Simulation summary

[LAK on r2SCAN geometries] low-density a-InGaZnO4 (ρ = 5.53 g/cm³), Ga atom (bonded to 4 O; 3.61 Å from the defect) at an O vacancy (charge +2; the missing O was bonded to 1 Ga and 3 Zn; nearest metals Ga at 2.3 Å, Zn at 2.6 Å, Zn at 3.1 Å, Zn at 3.5 Å and Ga at 3.6 Å) (remark: such values missed their lab check; a learned potential made the glass): ⁷¹Ga QCC (C_Q) = -22.3 MHz
[transition-state theory on rev-vdW-DF2//r2SCAN+rVV10 (no better than guessing on published processes)] bare TiN(100) versus amorphous Al2O3 with 7.2 OH per nm², initial uptake of bis(ethylbenzene)molybdenum after the inhibitor pyridine (100 Pa; a full layer wherever it stays), precursor at 10 Pa (remark: this method missed its lab check on sticking probabilities; first steps on ideal surfaces, not a film's selectivity; one patch of a glass that a learned potential made; the limits are for a further step that takes 1 s or no time; the slab has a lower form; this approach missed its lab check on selectivity; uptake on Al2O3 may be too low; uptake on TiN(100) is rough): lower bound on log₁₀(r_TiN(100)/r_Al2O3) at 250 °C = -14.3, lower bound on log₁₀(r_TiN(100)/r_Al2O3) at 350 °C = -11.9, log10 of the TiN(100)/Al2O3 uptake rate ratio, upper limit, at 250 °C = -10.9, log10 of the TiN(100)/Al2O3 uptake rate ratio, upper limit, at 350 °C = -6.8
[binary-encounter-Bethe (BEB) theory on Hartree-Fock orbitals with an ωB97M-V threshold] gaseous GaH(NH3), name: amminehydridogallium (remark: not checked against measurements): total electron impact ionisation cross-section at 8 eV = 0.260 Å², total electron impact ionisation cross-section at 10 eV = 1.05 Å², total electron impact ionisation cross-section at 12 eV = 1.75 Å², total electron impact ionisation cross-section at 15 eV = 2.77 Å², total electron impact ionisation cross-section at 20 eV = 4.22 Å², total electron impact ionisation cross-section at 30 eV = 6.06 Å²
[r2SCAN ΔSCF on r2SCAN+rVV10 geometries] bare CoSi2(111), ending in a Si-Co-Si trilayer, surface Co atom (bonded to 6 Si, and to C of the adsorbate; 0.5 Å below the adsorbate-free surface's top heavy atom) beside reacted CF2 (split into CF (on Co and Si) and F (on Si)), coverage 0.91 per nm² (remark: its lab check passed, but had no case like this; other products may be lower): Co 2p3/2 chemical shift referenced to the substrate's own Co 2p3/2 line = -0.28 eV, initial-state contribution to the Co 2p3/2 core-level shift relative to the substrate peak = -0.05 eV, relaxation contribution to the Co 2p3/2 chemical shift with respect to the substrate peak = -0.23 eV
[r2SCAN with semicore states] amorphous mixed oxide of indium, gallium and zinc in the atomic proportions 1:2:1, Ga atom (bonded to 5 O at 1.79 to 2.34 Å), pristine, quenched model 2 (remark: such values missed their lab check; a learned potential made the glass): ⁷¹Ga QCC (C_Q) = -31.7 MHz
[rev-vdW-DF2] α-cristobalite SiO2(101) with 4.9 single silanols per nm², band of the O-H stretch of hydrogen-bonded OH bonded to Si (the higher in wavenumber of 2 such; one mode per cell) at the reacting site after the step Hf-O-H* + SiCl4 → Hf-O-SiCl3* + HCl (earlier: HfCl4 binds at O-H and loses Cl as HCl, then H2O replaces the grafted group's Cl with OH, releasing HCl (three times)), 1.6 nm² cell (remark: not checked against measurements; the product may have lower forms): integrated IR absorption intensity per cell, polarised along the surface normal = 240 km/mol
[HSE06 on r2SCAN geometries] amorphous mixed oxide of indium, gallium and zinc in the atomic proportions 4:1:1, O atom (bonded to 3 In and 1 Ga; 3.86 Å from the defect) at an O vacancy holding one H (charge +1; as H on metal; the missing O was bonded to 4 In; nearest metals In at 2.0 Å, In at 2.3 Å, In at 2.6 Å, In at 2.6 Å and In at 3.5 Å) (remark: such values missed their lab check; a learned potential made the glass): ¹⁷O quadrupole coupling C_Q (eQV_zz/h) = -2.00 MHz
[ωB97X-D3(BJ)] gaseous BClBr, name: bromochloroboron: B–Cl interatomic distance = 1.718 angstrom, B–Br interatomic distance = 1.884 angstrom, angle between the B–Br and B–Cl bonds = 125 °
[r2SCAN meta-GGA] BaCu8P4 (I4/m, tetragonal): unit-cell edge length a = 10.140 angstrom, c lattice constant = 3.836 angstrom; vs experimental value: a = 10.192, c = 3.878 Å (structure determination)
[B3LYP-D4/C-PCM] third transition state in the aqueous cleavage of the Si-O bond of Si(OH)3-OB(OH)3⁻ (a cluster model of borosilicate glass) by water (helped by H3PO4), 3 further explicit waters, etchant at 1 mol/L, associative path; at this point: Si-O breaks: interatomic distance r(Si-O) for the bond to the departing group = 2.268 angstrom, magnitude of the unstable-mode frequency = 138 1/cm
[transition-state theory on rev-vdW-DF2//r2SCAN+rVV10] amorphous Si3N4 with 4.3×10¹⁴ cm⁻² NH2 and 4.3×10¹⁴ cm⁻² NH, hydridodimethylaluminium adsorbed, 10 Pa gas pressure, 1.16 nm² cell (remark: not checked against measurements; one patch of a glass that a learned potential made; the slab has a lower form): log10 θeq of the intact molecule at 250 °C, neglecting reactions = -0.1
[scalar-relativistic CCSD(T)] Ar + Cd system (two neutral atoms in free space), lowest potential curve found, separated-atom asymptote set to zero (remark: not checked against measurements): energy relative to the separated atoms at R = 0.3 Å = 6071.8 eV, energy relative to the separated atoms at R = 0.35 Å = 4146.1 eV, energy relative to the separated atoms at R = 0.4 Å = 2900.8 eV, energy relative to the separated atoms at R = 0.5 Å = 1561.3 eV, energy relative to the separated atoms at R = 0.6 Å = 919.2 eV, energy relative to the separated atoms at R = 0.7 Å = 545.9 eV